Computed values

DFT-r2SCAN run on ScLaBiFeO6 [R3, #146], under uniaxial strain of -0.75% in the [0001] direction (remark: not the ground state) finished: lattice parameter a = 5.690 angstrom, c = 13.77 angstrom, crystal density = 7.027 g/cm3, mean distance to the closest neighbouring atom = 2.085 angstrom, minimum first-shell coordination distance d_min of Sc = 2.079 angstrom, maximum distance from Sc to its first-shell neighbors = 2.111 angstrom
PET-OMat-S (machine-learned potential) run on SiGe [P63/mmc], +1.2% uniaxial strain along [11-20] finished: ΔE vs. the undeformed cell = 1.195 meV/atom, uniaxial stress σ (positive in tension) = 1.494 GPa
DFT-r2SCAN run on Ba4VTaO8 [C2/m, #12] finished: magnetization M = 0.1 μ_B/atom
DFT-PBE run on gamma-CuI, under 8 GPa finished: static ε_r = 7 [expt.: CuI (F-43m) at ambient pressure: static permittivity = 6.5]
DFT-PBEsol run on Ni2CuSn [Ama2, #40] finished: lattice parameter a = 4.237 angstrom, cell parameter along the b axis = 9.222 angstrom, c = 5.252 angstrom, crystal density = 9.699 g/cm3, mean distance to the closest neighbouring atom = 2.531 angstrom, minimum first-shell coordination distance d_min of Cu = 2.502 angstrom
DFT-PBEsol run on HfTiN2O [Cm, #8], shear strain of +2.25% between the [100] and [010] directions (remark: doubtful: the cells may differ in a second way, such as a distortion that only some of them made, so their differences needn't come from the stated change) finished: mean distance to the closest neighbouring atom = 2.001 angstrom, minimum first-shell coordination distance d_min of Ti = 1.848 angstrom, maximum distance from Ti to its first-shell neighbors = 2.289 angstrom
DFT-r2SCAN run on Rb6ClBr5 [C2/m], -1% biaxial strain in the (100) plane finished: hole effective mass (harmonic mean over directions) = 1.219 m_e, ΔE vs. the undeformed cell = 0.911 meV/atom, mean in-plane stress (negative in compression) = -0.391 GPa
PBE+D4 run on antifluorite Li2Te finished: K_0 = 28 GPa
DFT-PBE run on CaIrO3 [Cmcm], +1% biaxial strain in the (001) plane finished: magnetization M = 0.2 μ_B/atom [expt.: unstrained CaIrO3 (Cmcm): saturation moment per atom = 0.008 μB (polycrystal, 5 K, SQUID magnetometry)]
DFT (LDA) run on hexagonal BN, under uniaxial strain of +1.6% in the [11-20] direction finished: ΔE vs. the undeformed cell = 5.886 meV/atom, uniaxial stress σ (positive in tension) = 13.70 GPa
DFT-HSE06 run on CePbAl2O6 [R32] finished: calculated band gap = 1.2 eV
DFT (LDA) run on KTaO3 [Pm-3m] finished: lowest Γ-point phonon frequency excluding acoustic modes (imaginary reported as negative) = 114.8 cm-1, average high-frequency dielectric constant = 5.471, static refractive index n(0) averaged over directions = 2.339, extraordinary minus ordinary refractive index = 0.000 [expt.: electronic permittivity = 4.3 (single crystal, infrared reflectivity), refractive index = 2.152 (single crystal, refractive index at 1539 nm)]
PBE+D3(BJ) run on CdO [F-43m] finished: lattice parameter a = 5.109 angstrom, crystal density = 6.395 g/cm3, mean distance to the closest neighbouring atom = 2.212 angstrom, shortest interatomic distance involving Cd = 2.212 angstrom [expt.: CdO (Fm-3m): density = 8.15 g/cm³ (293 K, crystalline)]
PW91 run on 2H-InCuO2 [P63/mmc], at 3 GPa finished: calculated band gap = 0.3 eV
r2SCAN+rVV10 run on ordered Ba0.5Sr0.5HfO3 [P4/mmm, #123] finished: calculated direct gap E_g,dir = 4.485 eV
DFT (LDA) run on Cs3NbO8 [I-42m, #121] (remark: doubtful) finished: hole effective mass (harmonic mean over directions) = 4.455 m_e
PET-MAD-S 1.6 (machine-learned potential) run on Mo6GaAs [Pm-3] finished: V/N = 15 Å^3/atom
rev-vdW-DF2 run on NbTiN2 [P4/mmm, #123] finished: average DOS within approximately ±0.2 eV of the Fermi level = 0.473 states/eV per atom, average band velocity magnitude at E_F = 7.720 10⁵ m/s, G_VRH = 164.3 GPa, modulus of elasticity (Hill average) = 416.6 GPa, stiffness matrix element C11 = 501.0 GPa, stiffness matrix element C12 = 255.4 GPa
GW (G0W0 from PBE) run on InAlO3 [I4/mcm, #140] finished: calculated direct gap E_g,dir = 1.633 eV
PBE+D3(BJ) run on ordered Mo0.25W0.75S2 [R3m, #160], under biaxial strain of -0.75% in the (0001) plane finished: V/N = 17 Å^3/atom
DFT-r2SCAN run on CsCl-type CoFe finished: magnetization M = 2.4 μ_B/atom [expt.: saturation moment per atom = 2.42 μB (ordered alloy)]
PET-MAD-S 1.6 (machine-learned potential) run on PbSnSeTe [P4/mmm] finished: V/N = 31 Å^3/atom
MACE-MPA-0 (machine-learned potential) run on YLuO3 [R3c, #161] finished: V/N = 14 Å^3/atom
DFT-PBE run on MgHg2N2 [I4/mcm, #140] finished: crystal density = 8.583 g/cm3, mean distance to the closest neighbouring atom = 2.326 angstrom, lattice parameter a = 7.400 angstrom, shortest interatomic distance involving Hg = 2.109 angstrom